Simulation summary

| Crystal | Space group | System | experimental value | Method | V/N [Å³/atom] |
|---|---|---|---|---|---|
| Pt₂Pd₃RuSi₃ | #6 | - | - | r2SCAN | 14.5 |
| Al3B5N4As4 | Cm | - | - | PBE | 14.3 |
| c-TiS₂ | - | - | TiS2 (C2/m): volume 39.12 Å³/atom (diffraction) | GFN1-xTB (tight binding) | 18.8 |
| AlGaAs₂ | #8 | Cm order with 44% unlike pairs | - | PET-OMat-S (machine-learned potential) | 23.7 |